Ba2CdBi2 intermetallic in Cmc21, No. 36 by PBEsol → atomic volume 38.4 Å^3/atom
HfIrCu2 intermetallic in P4/mmm, No. 123 by vdW-DF3-opt2 → atomic volume 14.4 Å^3/atom
GaAl2As2Bi in I-4m2, No. 119 by PBEsol → elastic tensor component C33 90.71 GPa, elastic tensor component C44 39.66 GPa, isotropic Poisson ratio (VRH) 0.267, longitudinal wave velocity of the polycrystalline aggregate 4.433 km s⁻¹, S-wave velocity of the polycrystalline material 2.499 km s⁻¹, Debye temperature from elastic constants 280.9 K
CsKBrI in R3m, No. 160 by PBEsol → atomic volume 44.6 Å^3/atom
CuPt-ordered In2AsSb by HSE06 → calculated band gap 0.00 eV [lab value: InAs0.50Sb0.50 (alloy, zinc blende, F-43m): band gap 0.11 eV (film, 5 K, magneto-infrared transmission)]
RbNaAg2Se2 (rubidium sodium silver selenide) in P-3m1, No. 164 by HSE06 → calculated E_g (direct) 0.945 eV
In2Al intermetallic in P4/mmm, No. 123 by rev-vdW-DF2 (remark: doubtful) → average v_F 9.952 10⁵ m/s
SrCaBi2O6 (strontium calcium bismuth oxide) in R3, No. 146 by PBEsol → heat of formation -1.91 eV atom⁻¹
TaRhNi intermetallic in P63/mmc, No. 194 by HSE06 → elastic tensor component C44 75.47 GPa, isotropic Poisson ratio (VRH) 0.341, longitudinal wave velocity of the polycrystalline aggregate 5.326 km s⁻¹, S-wave velocity of the polycrystalline material 2.617 km s⁻¹, Debye temperature from elastic constants 365.6 K
Rb3NbSeTe3 in R3m, No. 160 by r2SCAN → wavenumber of the lowest-lying optical phonon at the Brillouin zone centre (negative if imaginary) 35.69 1/cm, ⟨ε_∞⟩ 4.465, static refractive index n(0) averaged over directions 2.113
Zn3HgS4 (zinc mercury sulfide) in Cmmm, No. 65 by r2SCAN → wavenumber of the lowest-lying optical phonon at the Brillouin zone centre (negative if imaginary) -131.5 1/cm
NbMnRuIr intermetallic in F-43m, No. 216, (111) plane strained biaxially by -0.5% by PET-OMat-S (machine-learned potential) → atomic volume 15.2 Å^3/atom
ZnHg4Se2Te3 in I-4m2 by MACE-MPA-0 (machine-learned potential) (remark: without LO-TO splitting) → highest-frequency Γ mode without LO–TO splitting 162 1/cm
Ca2MgTe2S in Immm, No. 71 by r2SCAN → atomic volume 27.7 Å^3/atom
LiZn2GaCd intermetallic in I-4m2, No. 119 by r2SCAN → atomic volume 19.5 Å^3/atom
Zn3CdSSe2Te in P1, No. 1, uniaxial [001] strain of -0.8% by r2SCAN → atomic volume 24.6 Å^3/atom